Simulation summary

AlFe2Mo (space group Fm-3m) by GGA-PBEsol → c12 223.9 GPa, c44 122.5 GPa, highest spin moment of any atom 0.448 Bohr magnetons, Poisson's ratio from the Hill-averaged bulk and shear moduli 0.366, aggregate compressional wave velocity VP 6.506 km/s, transverse sound velocity vt of the polycrystalline aggregate 2.988 km/s
RuMoSi (space group F-43m), in the MoCoSi lattice by PET-OMat-S (machine-learned potential) → Hill-averaged shear modulus GH 77.84 GPa, VRH Young's modulus 218.2 GPa, c11 446.8 GPa, c12 330.2 GPa, c44 94.45 GPa, Poisson's ratio from the Hill-averaged bulk and shear moduli 0.402
Mo3NbS4Se4 (space group P3m1), +1.5% (0001) biaxial strain by GFN1-xTB (tight binding) (remark: doubtful: it relaxed to a cell whose proportions differ from the given one's by over 8%) → mean atomic volume 18.7 A^3/atom
ScLa3O6 (space group P3m1) by SevenNet-0 (machine-learned potential) → minimum optical phonon frequency ω_min at the Γ point (imaginary modes negative) -36.00 1/cm
In3PAs2 (space group I-4m2), +3% (001) biaxial strain by LDA (VWN) → computed band-gap energy 0.00 eV [experiment: unstrained In3PAs2 (alloy, F-43m): band gap = 0.7 eV (0 K, transmission edge and photoluminescence)]
B2 RuZr by r²SCAN → average DOS within approximately ±0.2 eV of the Fermi level 0.248 states/eV per atom, avg. Fermi velocity vF 7.457 10⁵ m/s
CuTaS3 (space group Pnma) by HSE → computed Eg^dir 1.088 eV [experiment: band gap = 1.24 eV (photoluminescence)]
AlGaLi2Ge2 (space group F-43m) by GGA-PBE → ΔEf -0.27 eV/atom